crystal; space group; case; theory; remark; result; expt.
monoclinic RuCa2SbO6; C2/m; on the lattice of Ca2RuBiO6; DFT (PBEsol); -; "average DOS within approximately ±0.2 eV of the Fermi level 0.353 states/eV per atom; spin polarization near the Fermi level -91.36 %; largest local spin magnetic moment μ_spin 0.782 μB"; -
tetragonal manganese mononitride (MnN); I4/mmm; -2% biaxial strain in the (100) plane; hybrid DFT (HSE06); -; magnetic moment 0.0 μB per atom; -
BeAg2SiTe3S; P1; -; DFT (PBEsol); -; "hole conductivity effective mass (directional harmonic mean) 0.231 mₑ; median optical transition energy E_med 3.857 eV"; -
rhombohedral Sr2AsBr; R-3m; on the lattice of Sr2AsCl; HISS; -; "C13 26.27 GPa; C33 48.40 GPa; C44 25.06 GPa; Voigt-Reuss-Hill Poisson ratio ν_VRH 0.253; longitudinal acoustic velocity (polycrystalline average) 3.963 km s⁻¹; polycrystalline transverse sound velocity 2.279 km s⁻¹"; -
tetragonal CuFeC5N6O; I4mm; -; WC; -; largest local spin magnetic moment μ_spin 0.619 μB; -
tetragonal Ti2Ca2As2OCl2; I4/mmm; -; hybrid DFT (HSE06); -; magnetic moment 0.2 μB per atom; -
Mg2GdAu; I4/mmm; -; HSEsol; -; volume 20 Å³ per atom; -
Ag3AuS2; R32; -; SG4; -; "lowest optical phonon frequency at Γ (imaginary shown as negative) 33.86 cm⁻¹; average high-frequency dielectric constant 8.951; directionally averaged long-wavelength refractive index 2.992"; -
monoclinic Mg2SrBa3Si4O14; Cm; +2% uniaxial strain along [010]; DFT (r2SCAN); -; volume 15 Å³ per atom; -
tetragonal RhZnSi2; P4/nmm; -; PET-OMAD-S (machine-learned potential); -; "G_H 22.01 GPa; aggregate Young's modulus Y (VRH) 62.73 GPa; C11 143.6 GPa; C12 142.0 GPa; C13 102.6 GPa; C33 306.2 GPa"; -
monoclinic C2H9N4O4As; Cc; -; PET-MAD-S 1.6+D3(BJ) (machine-learned potential); without LO-TO splitting; highest-frequency Γ mode without LO–TO splitting 3550 cm⁻¹; -
tetragonal Ga3Ni12Ir; P4/mmm; -; SevenNet-0 (machine-learned potential); -; ΔE_f -0.2 eV per atom; -
SnW2O8; P-3m1; -; r2SCAN+rVV10; -; hole conductivity effective mass (directional harmonic mean) 2.717 mₑ; -
orthorhombic AuRbSe; Cmcm; +2% biaxial strain in the (001) plane; GW (G0W0 from PBE); -; calculated E_g 2.8 eV; -
tetragonal Na2CsPSe4; I-42m; -; PET-MAD-S 1.6+D3(BJ) (machine-learned potential); -; "C44 5.11 GPa; Voigt-Reuss-Hill Poisson ratio ν_VRH 0.334; longitudinal acoustic velocity (polycrystalline average) 3.101 km s⁻¹; polycrystalline transverse sound velocity 1.548 km s⁻¹; θ_D from elastic constants 166.2 K"; -
Ta2Pb; I4/mmm; -; MS-B86bl; -; ΔE_f 0.3 eV per atom; -
CuCd2AlTe4; I-42m; -; DFT (PBEsol); -; CBM effective mass 0.08 mₑ; -
LaYAl2O6; Pmma; Pmma order with 33% unlike pairs; MACE-MPA-0 (machine-learned potential); -; energy relative to the ordered Imm2 structure 5.859 meV/atom; -
rhombohedral RhNaF6; R-3; -; DFT (PBEsol); doubtful: the cells may be in different spin or electronic states, so their differences needn't come from the stated change; average DOS within approximately ±0.2 eV of the Fermi level 0.917 states/eV per atom; -
tetragonal Li4Cl2IBr; I-4; -; ωB97X; -; calculated E_g 10.1 eV; -
monoclinic C24H16S2; P21/c; at 0.5 GPa; r2SCAN+D3(BJ)-ATM; -; volume 9 Å³ per atom; C24H16S2 (P21/c) at ambient pressure: volume = 10.14 Å³/atom (293 K, diffraction)
monoclinic C16H28CuN2O2; C2/c; -2.25% biaxial strain in the (100) plane, other dimensions held; r2SCAN+D4; -; largest local spin magnetic moment μ_spin 0.614 μB; -
monoclinic Au4KRbCs6P4; Cm; -; DFT (PBEsol); -; calculated smallest valence-to-conduction band gap at the same k-point 0.746 eV; -
tetragonal In2Pd2Au; I4mm; -; hybrid DFT (HSE06); -; ΔE_f -0.4 eV per atom; -